C<sub>7</sub>H<sub>11</sub>N<sub>3</sub>O<sub>3</sub> (No. 2) by r2SCAN+rVV10 shifted to the HSE06 gap -> real part of the refractive index at 589 nm with the electric field 7° off the a axis 1.59, refractive index at 589 nm in a direction 21° from the b axis 1.86, index of refraction at 589 nm almost perpendicular to the ab-plane 2.64
ScCo<sub>2</sub>Ga<sub>3</sub> (No. 63) by DFT-r2SCAN (remark: With all its spins parallel, the crystal lies 4.7 meV per spin above this order in r2SCAN, which is far less than in the model. So its spins don't follow the model, and none of these values can be relied on) -> paramagnetic Curie temperature θ<sub>p</sub> -168 K
Pu(HPO<sub>3</sub>)<sub>2</sub> (No. 164) by r2SCAN+rVV10 -> cell volume per atom 13.4 Å3/atom
Nb<sub>2</sub>Ru<sub>5</sub>GeB<sub>2</sub> (No. 127) by DFT-r2SCAN -> cell volume per atom 12.7 Å3/atom
K<sub>4</sub>Ta<sub>2</sub>S<sub>11</sub> (No. 2) by r2SCAN+rVV10 -> elastic constant C<sub>45</sub> 0.3 GPa, elastic constant C<sub>46</sub> -1.5 GPa, elastic constant C<sub>56</sub> 0.3 GPa
RbNaRe<sub>2</sub>O<sub>8</sub> (No. 12) by DFT-r2SCAN -> cell volume per atom 17.1 Å3/atom
Y<sub>8</sub>Sb<sub>4</sub>AsSe<sub>3</sub> (No. 166) by r2SCAN+rVV10 -> DOS(E<sub>F</sub>) 0.33 per eV per atom
CaPt2ZnAl (I-4m2) by DFT-r2SCAN -> V<sub>zz</sub>(Ca) 3.07 ×10²¹ V/m², EFG asymmetry parameter η at the Ca site 0.00, magnitude of e²qQ/h at the Ca site 3.03 MHz, highest Ca NQR frequency 0.649 MHz, V<sub>zz</sub>(Zn) 1.19 ×10²¹ V/m², EFG asymmetry parameter η at the Zn site 0.00
Pt<sub>5</sub>Al<sub>3</sub> (No. 55) by DFT-r2SCAN -> elastic constant C<sub>11</sub> 339 GPa, elastic constant C<sub>12</sub> 146 GPa, elastic constant C<sub>13</sub> 185 GPa, elastic constant C<sub>22</sub> 311 GPa, elastic constant C<sub>23</sub> 183 GPa, elastic constant C<sub>33</sub> 315 GPa
Ca<sub>2</sub>PtPuO<sub>6</sub> (No. 12) by r2SCAN+U -> mean Bader charge on calcium atoms 1.61 e, mean Bader charge on platinum atoms 0.92 e, mean Bader charge on plutonium atoms 2.61 e, mean Bader charge on oxygen atoms -1.12 e
Zr<sub>6</sub>C<sub>2</sub>O (No. 58) by DFT-r2SCAN -> interband imaginary permittivity ε″ at 0.5 eV 61, interband imaginary permittivity ε″ at 0.75 eV 46, interband imaginary permittivity ε″ at 1 eV 32, interband imaginary permittivity ε″ at 1.25 eV 27, interband imaginary permittivity ε″ at 1.5 eV 19, interband imaginary permittivity ε″ at 2 eV 13
Sc<sub>3</sub>ZrRu (No. 12) by DFT-r2SCAN -> interband imaginary permittivity ε″ at 3 eV 14, interband imaginary permittivity ε″ at 5 eV 8.2
Zn5Ga6Al (C2/m) by DFT-r2SCAN -> 450 nm reflectance 85 %, 550 nm reflectance 80 %, 633 nm reflectance 76 %, 650 nm reflectance 76 %
Pd4Pt2Ga (P1) by DFT-r2SCAN -> product of resistivity and electron mean free path along the least favourable axis 14.3 ×10⁻¹⁶ Ω m²
CoRuRh<sub>4</sub> (No. 47) by DFT-r2SCAN -> net magnetic moment μ 0.00 μB/atom
Bi2MgO6 (P42/mnm) by r2SCAN with spin–orbit coupling -> VB spin splitting 0.00 meV, linear spin-splitting coefficient for holes 0.00 eV Å, SOC-induced conduction-band spin splitting 0.00 meV, k-linear conduction-band spin-splitting coefficient 0.00 eV Å
MgInGa<sub>14</sub> (No. 38) by DFT-r2SCAN -> interband imaginary permittivity ε″ at 3 eV 7.2, interband imaginary permittivity ε″ at 5 eV 1.7
Rb2HoTmS4 (P2/m) by r2SCAN+rVV10 shifted to the HSE06 gap -> long-wavelength refractive index 2.15, high-frequency relative permittivity 4.63, real part of the complex refractive index at 589 nm 2.25, Δn (long-wavelength limit) 0.081, Δn(589 nm) 0.101, Abbe number 16
Pd6Zn5As (Immm) by DFT-r2SCAN -> V<sub>zz</sub>(As) 1.97 ×10²¹ V/m², EFG asymmetry parameter η at the As site 0.72, magnitude of e²qQ/h at the As site 14.8 MHz, highest As NQR frequency 8.01 MHz
C<sub>3</sub>H<sub>4</sub>N<sub>8</sub>O<sub>4</sub> (No. 2) by r2SCAN+rVV10 -> CBM effective mass 9.40 m_e
AgHgPS<sub>4</sub> (No. 7) by DFT-r2SCAN -> average Bader volume of Ag 21.5 Å³, average Bader volume of Hg 23.6 Å³, average Bader volume of P 10.6 Å³, average Bader volume of S 25.2 Å³
K2AgCaBr5 (Cmc21) by r2SCAN+rVV10 shifted to the HSE06 gap -> direct absorption edge (α = 1 μm⁻¹) 4.18 eV, theoretical absorption onset relative to the band gap 0.10 eV, direct absorption edge (α = 10 μm⁻¹) 5.96 eV, α<sub>dir</sub>(589 nm) 0.00 per μm, ideal solar cell efficiency for a 0.5 μm thick absorber with direct absorption only 0.0 %
HgTe (No. 62) by r2SCAN+rVV10 -> band gap pressure coefficient -118 meV/GPa, theoretical derivative of the band gap with respect to ln V 2.38 eV, theoretical derivative of the smallest direct gap with respect to ln V -0.31 eV, bulk modulus (K) 20.2 GPa; vs experiment: HgTe (F-43m): pressure slope of the gap 120 meV/GPa (signed Gamma6-Gamma8 gap E0, inverted (negative)), bulk modulus 42.3 GPa
Rb<sub>2</sub>PtH<sub>6</sub> (No. 225) by r2SCAN shifted to the HSE06 gap -> direct absorption edge (α = 10 μm⁻¹) 5.29 eV, α<sub>dir</sub>(589 nm) 0.00 per μm, ideal solar cell efficiency for a 0.5 μm thick absorber with direct absorption only 0.0 %
YZr<sub>2</sub>Ir<sub>2</sub>In<sub>3</sub> (No. 38) by DFT-r2SCAN -> mean imaginary part of the interband dielectric function from 800 to 2500 nm 41
MgZrMo<sub>3</sub>O<sub>12</sub> (No. 33) by DFT-HSE06 -> theoretical min. direct gap 5.00 eV, theoretical band gap with SOC 4.97 eV
Zr3I2Br4 (P3m1) by r2SCAN+rVV10 shifted to the HSE06 gap -> n<sub>⊥c</sub> (λ = 589 nm) 4.80, refractive index along the c axis at 589 nm 2.45
Na3Nd2ErTe6 (C2/m) by r2SCAN+rVV10 -> cell volume per atom 32.1 Å3/atom
Li<sub>2</sub>BaThBr<sub>8</sub> (No. 10) by r2SCAN+rVV10 -> hole effective mass m<sub>h</sub>* at 8° to the [10−1] axis 1.3 m_e, hole effective mass m<sub>h</sub>* at 8° to the [101] axis 14 m_e, hole effective mass along b 34 m_e
MgAgGa<sub>2</sub> (No. 123) by DFT-r2SCAN -> bulk modulus 70 GPa
Zn<sub>2</sub>Mn<sub>3</sub>O<sub>8</sub> (No. 12) by r2SCAN+U -> hole effective mass along b 1.5 m_e, m* of holes at 8° from the normal to (100) 2.9 m_e, m<sub>h</sub>* (8° from c) 15 m_e
KNa<sub>3</sub>Zr<sub>2</sub>Se<sub>6</sub> (No. 12) by DFT-HSE06 -> theoretical bandgap energy 2.30 eV